| Compound | Space group | Case | Functional | Calculated E<sub>gap</sub> [eV] | measured |
|---|---|---|---|---|---|
| Co<sub>6</sub>ZnGaGe<sub>4</sub> | P6/mmm | - | PBEsol | 0.00 | - |
| CuSiSO2 | Pmc21 | at 4 GPa | rVV10 | 0.00 | - |
| La<sub>2</sub>MgZnN | P4/mmm | pressure: 3 GPa | LDA | 0.00 | - |
| AlCl2I | #12 | in the GaCl2I lattice | evGW0@r2SCAN | 6.80 | - |
| Sc2InGaN4 | P3m1 | - | evGW0@r2SCAN | 2.54 | - |
| KNaBaSn | F-43m | - | HSE06 | 1.14 | - |
| MoSbAs | Cmc2<sub>1</sub> | - | PBEsol | 0.00 | - |
| Ti<sub>6</sub>Al<sub>2</sub>O | Fm-3m | in the unit cell of Ti<sub>6</sub>Ga<sub>2</sub>O | r2SCAN | 0.00 | - |
| AgAlO2 | P63/mmc | - | GW (G0W0 from HSE06) | 3.40 | AgAlO2 (Pna21): band gap = 2.83 eV |
| TaWGeSi<sub>3</sub> | P4mm | -1.6% (100) biaxial strain | r2SCAN | 0.00 | - |
| LiHfIrSi | F-43m | - | HSE06 | 2.48 | - |
| yavapaiite-type SrGeP<sub>2</sub>O<sub>8</sub> | C2/m | uniaxial strain ε = -1% along [010] | HSE06 | 6.54 | - |
| Y<sub>2</sub>Co<sub>2</sub>Cu | Immm | - | v2-sregTM | 0.00 | - |
| MnAlSi | I4/mmm | - | MGGAC | 0.00 | - |
| Li<sub>2</sub>TlGaSe<sub>4</sub> | I-4 | - | HSE06 | 2.16 | - |
| Sn<sub>3</sub>S<sub>2</sub>Se<sub>4</sub> | P-3m1 | - | r2SCAN+D3(BJ) | 0.93 | - |